Calculated properties

We ran PBEsol on hexagonal SnGaCa (P63/mmc, #194) (remark: doubtful) and found that its density of states within about 0.4 eV of the Fermi energy is 0.183 states/eV per atom.

We ran HSE06 on orthorhombic InAl2Co4Mn (Pmmm, #47) (remark: doubtful) and found that its average volume per atom is 14.0 A^3/atom.

We ran PBEsol on orthorhombic BiYLa2O4Te2 (Amm2, #38) (-3% [010] uniaxial strain, lateral dimensions fixed) and found that its harmonic average of the effective mass of holes over crystal directions is 0.525 m0, its strain energy per atom is 9.896 meV atom⁻¹ and its uniaxial stress (tension positive) is -5.174 GPa.

When monoclinic HNiOCl (Cm, #8) (up-up-down spin configuration) is calculated with PBEsol+SOC, the max. atomic spin moment m_s is 1.470 Bohr magnetons, the largest orbital moment magnitude on any atom is 0.130 Bohr magnetons and the energy measured from the state obtained with initially parallel spins is -12.14 meV per Ni atom.

We ran PBEsol on monoclinic AlGa6N2As5 (Cm, #8) and found that its average volume per atom is 18.8 A^3/atom.

When monoclinic ZnIn2SiO4 (C2/m, #12) (+4.5% biaxial strain in (001), no Poisson relaxation) is calculated with PBEsol, the density of states within about 0.2 eV of the Fermi energy is 0.059 states/eV per atom, the strain energy per atom is 49.08 meV atom⁻¹ and the mean in-plane normal stress in the tension-positive convention is 12.88 GPa.

When Ir3Si (I4/mcm) (+4.5% biaxial strain in the (001) plane) is calculated with HSE06, the computed band-gap energy is 0.00 eV.

We ran PBEsol on tetragonal Zr2Ba2N5 (P4/mmm, #123) (cell parameters taken from Ba2Zr2O5) and found that its stiffness matrix element C33 is 151.1 GPa, its stiffness matrix element C44 is 58.87 GPa, its ν_VRH is 0.360, its longitudinal sound speed in the polycrystalline material is 5.703 km s⁻¹, its speed of sound (shear waves, polycrystal) is 2.670 km s⁻¹ and its θ_D from elastic constants is 356.0 K.

We ran SOGGA on monoclinic In4Y2O9 (Cm, #8) (-1% (001) biaxial strain) and found that its computed smallest valence-to-conduction band gap at the same k-point is 1.671 eV.

Experiment gives CdTiO3 (Pna21) a volume of 11.03 Å³/atom (diffraction). When orthorhombic CdTiO3 (cadmium titanium oxide) (Pna21, #33) is calculated with PET-OMat-S (machine-learned potential), the average volume per atom is 11.5 A^3/atom.

Experiment gives BaZrO3 (cubic perovskite, Pm-3m) a band gap of 5.3 eV. We ran BLYP on tetragonal BaZrO3 (BZO) (I4/mcm, #140) and found that its computed band-gap energy is 3.15 eV.

We ran HSE06+D3(BJ) on monoclinic C2H3AuClN (P21/m, #11) and found that its average volume per atom is 14.2 A^3/atom.

When cubic HgPtVLi (F-43m, #216) is calculated with TM, the harmonic average of the effective mass of holes over crystal directions is 0.318 m0.

When Hf2B3 (Cmcm) is calculated with LDA, the density of states within about 0.2 eV of the Fermi energy is 0.331 states/eV per atom.

In experiments on unstrained WNi4 (tetragonal b.c., ordered, I4/m), a = 5.73, c = 3.553 Å (X-ray diffraction). When WNi4 (I4/m) (-1.5% biaxial strain in the (110) plane) is calculated with r2SCAN, the lattice parameter c is 3.465 Å, the ρ_calc is 12.39 g/cm^3, the average nearest-neighbour interatomic distance is 2.471 Å, the shortest W–neighbor distance in the first coordination shell is 2.487 Å, the maximum distance from W to its first-shell neighbors is 2.567 Å and the lattice strain perpendicular to the (110) planes is 1.593 %.

We ran r2SCAN+D3(BJ) on orthorhombic GaInS3 (Cmc21, #36) ([001] axis strained uniaxially by +1%) and found that its harmonic average of the effective mass of holes over crystal directions is 0.804 m0, its strain energy per atom is 0.798 meV atom⁻¹ and its uniaxial stress (tension positive) is 1.200 GPa.